Compound, Symmetry, Case, observed, Theory, Remark, Result
ordered GaTe0.5Se0.5, "P-6m2, no. 187", -, -, DFT-LDA, -, K0 32 GPa
SnSb2Te4, "R-3m, no. 166", -, "formation enthalpy = -143.6 kJ/mol (powder, 298 K, EMF of concentration cells)", PET-MAD-S 1.6 (machine-learned potential), doubtful: it includes the strain energy of another functional's geometry, formation energy per atom -0.18 eV atom⁻¹
LuTiSO6, "P312, no. 149", -, -, revPBE, doubtful: it includes the strain energy of another functional's geometry, formation energy per atom -1.91 eV atom⁻¹
aluminum arsenide, -, -, -, DFT (PBEsol), -, hole conductivity effective mass (directional harmonic mean) 0.232 m_e
ordered Ge0.5Sn0.25Si0.25O2, "P1, no. 1", "biaxial ε∥ = -1.5%, (001) plane", -, DFT (PBEsol), -, energy relative to the unstrained structure 1.273 meV atom⁻¹; mean in-plane normal stress in the tension-positive convention -0.786 GPa
KFeSnO4, Pnma, -, -, r2SCAN meta-GGA, -, net magnetization 0.00 Bohr magnetons per atom
ordered AlP0.6As0.4, "R3m, no. 160", -, -, PET-OMat-S+D3(BJ) (machine-learned potential), -, formation energy per atom -0.50 eV atom⁻¹
Zn2SSe, P3m1, at 3 GPa, -, GW (G0W0 from PBEsol), -, computed minimum direct band gap 2.440 eV